intermetallic SrMg$_{5}$In$_{6}$ [Cmmm] by r²SCAN → computed bandgap 0.00 eV
intermetallic Nb$_{6}$Mn$_{5}$Ru (001) surface [Immm], 6.5 Å thick film by HSE → computed bandgap 0.00 eV
intermetallic Nb$_{3}$W$_{2}$Mo [P4mm] by BEEF-vdW → computed bandgap 0.00 eV
intermetallic Hf$_{2}$PdAu$_{3}$ [P4mm] by HISS → computed bandgap 0.00 eV
Cu2HgSiS2Te2 [P1] by GGA-PBEsol (remark: doubtful: the gap is so narrow that the bands may be crossed or inverted) → computed bandgap 0.11 eV
intermetallic InAu$_{3}$Sn (100) surface [Pmmn], 7.4 Å thick film by MS1 → computed bandgap 0.00 eV
InAlS2 [Pnma] by HSE12 → computed bandgap 1.52 eV
Ca2MgSe3 [Immm], (100) surface, 8.1 Å film by vdW-DF3-opt1 → computed bandgap 1.39 eV
intermetallic PdAuAg$_{4}$ (010) surface [C2/m], 6.1 Å thick film by HSE → computed bandgap 0.00 eV
ZrNiGa [P-62m], (10-10) surface, 11.8 Å film by HSE → computed bandgap 0.00 eV
intermetallic ScPd$_{2}$In$_{7}$ [I4/mmm] by r²SCAN → computed bandgap 0.00 eV
zirconium niobium silicide Zr$_{2}$NbSi$_{2}$ [P4/mbm] by r2SCAN+D3(BJ)-ATM → computed bandgap 0.00 eV
intermetallic Ca$_{2}$Y$_{4}$Ag$_{3}$ [Amm2] by r2SCAN+rVV10 → computed bandgap 0.00 eV
ruthenium iridium oxide Ru$_{2}$IrO$_{6}$, (0001)-oriented slab, ≈8-Å-thick layer, film plane {111} in the underlying cubic frame, outermost O exchanged for Se by HSE → computed bandgap 0.00 eV
Cd2ZnSe3 [Cmc21], (110) surface, 4.1 Å film by GGA-PBEsol → computed bandgap 2.32 eV [experiment: bulk Cd2ZnSe3 (alloy, P63mc): band gap 1.99 eV (295 K, photoluminescence)]
Ga8Al3 [C2/m], (100) surface, 4.3 Å film by r2SCAN+SOC → computed bandgap 0.00 eV
tetragonal Rh2PrSi2 [I4/mmm] by PBEsol+U → computed bandgap 0.00 eV [experiment: band gap 0 eV (ThCr2Si2-type body-centred tetragonal, metallic, no gap)]
intermetallic Ag$_{4}$Cu (100) surface [C2/m], 9.4 Å thick film by HSE → computed bandgap 0.00 eV
intermetallic Mg$_{4}$La$_{2}$PtPd (010) surface [Amm2], 8.5 Å thick film by HISS → computed bandgap 0.00 eV
intermetallic Co$_{3}$Ni$_{8}$ (100) surface [C2/m], 11.3 Å thick film by HSE → computed bandgap 0.00 eV
intermetallic V$_{5}$Ru$_{6}$Zn (010) surface [Cmmm], 6.3 Å thick film by SG4 → computed bandgap 0.00 eV
barium lanthanum aluminum germanide BaLaAl$_{2}$Ge$_{2}$ [P$\bar{3}$m1], (11$\bar{2}$0)-oriented surface, 8.6 Å thick film by r2SCAN+SOC → computed bandgap 0.00 eV
intermetallic YScRhPt (110) surface [P4mm], 9.4 Å thick film by EV93 → computed bandgap 0.00 eV
hafnium telluride HfTe [I4$_{1}$md] by GGA-PBEsol → computed bandgap 0.00 eV